First-principles data

r2SCAN gives Cd5Pb2Se7 (space group R3m) a volume of 31.6 Å³/atom.

rVV10 predicts that C14H4S12 (space group P-1) (-2% biaxial strain in the (001) plane) has a volume of 14.8 Å³/atom. When unstrained C14H4S12 (P-1) is measured, the volume is 15.67 Å³/atom (292 K, diffraction).

r2SCAN gives Ti₂ZnN (space group R3̄m, no. 166) (ε_[11̄00] = +2.4%, uniaxial) a volume of 13.1 Å³/atom.

HSE06+D3 predicts that sulphur (space group P2₁/c, no. 14) has a volume of 28.1 Å³/atom. Experiment gives S (Fddd) a volume of 25.52 Å³/atom (diffraction).

PBEsol gives CoNiGa₂ (space group P4mm, no. 99) a volume of 11.7 Å³/atom.

PBEsol gives Ti₄WCu₃ (space group P4/mmm, no. 123) ((100) plane strained biaxially by -4.5%) a volume of 14.2 Å³/atom.

LDA predicts that PtIn₂SnO₆ (space group R3, no. 146) has a volume of 12.8 Å³/atom.

MS1 predicts that In₂GaBSb₄ (space group I4̄2m, no. 121) has a volume of 28.7 Å³/atom.

r2SCAN gives Pd2Si (space group P63/mmc) (at 10 GPa) a volume of 13.5 Å³/atom. Measurements on Pd2Si (P-62m) at ambient pressure find a volume of 13.94 Å³/atom (diffraction).

PET-OMat-S (machine-learned potential) predicts that LiSe (space group Cmce, no. 64) has a volume of 19.6 Å³/atom.

MACE-MPA-0 (machine-learned potential) gives NbW₆Al (space group P4/mmm, no. 123) a volume of 16.1 Å³/atom.

MACE-MPA-0 (machine-learned potential) predicts that NbTa₃B₄ (space group Pmm2, no. 25) has a volume of 11.4 Å³/atom.

rigid-ion Morse (force field) gives silicon dioxide (space group P6₃22, no. 182) (ε_[0001] = -2.4%, uniaxial) (remark: doubtful) a volume of 16.8 Å³/atom. In experiments on unstrained SiO2 (P3121), the volume is 12.58 Å³/atom (diffraction).

LDA predicts that Rb₂MnI₄ (space group I4/mmm, no. 139) (remark: not the ground state) has a volume of 38.6 Å³/atom.

MACE-MPA-0 (machine-learned potential) predicts that La₂Rh₂SiGeN₂ (space group Imma, no. 74) (pressurized to 2.5 GPa) has a volume of 16.7 Å³/atom.

PBEsol predicts that BeMg₂Te₂Se (space group Cm, no. 8) has a volume of 27.1 Å³/atom.

MACE-MPA-0 (machine-learned potential) gives CaBi₂S₄ (space group I422, no. 97) a volume of 25.7 Å³/atom.

PBEsol gives SrMg₅Te₆ (space group C2/m, no. 12) a volume of 27.5 Å³/atom.

SevenNet-l3i5 (machine-learned potential) predicts that LuSb₂O₄Cl (space group P4/mmm, no. 123) has a volume of 15.6 Å³/atom.

r2SCAN+D3(BJ) predicts that C₃S₈ (space group P1̄, no. 2) (pressurized to 1.5 GPa) has a volume of 18.8 Å³/atom. Experimentally, C3S8 (P-1) at ambient pressure has a volume of 20.98 Å³/atom (diffraction).

r2SCAN gives rock-salt mercury oxide (space group Fm3̄m, no. 225) (pressurized to 4 GPa) a volume of 14.1 Å³/atom. When HgO (Imm2) at ambient pressure is measured, the volume is 16.13 Å³/atom (diffraction).

HSE06+D3 predicts that SnSe2 (space group R-3m) has a volume of 27.2 Å³/atom. When SnSe2 (P-3m1) is measured, the volume is 25.64 Å³/atom (diffraction).

PBEsol gives Cu₂CoS₃ (space group Pmmn, no. 59) (ε_[001] = +0.5%, uniaxial) a volume of 17.5 Å³/atom.

PBEsol predicts that BaCuTeO₆ (space group P3̄1m, no. 162) has a volume of 15.2 Å³/atom.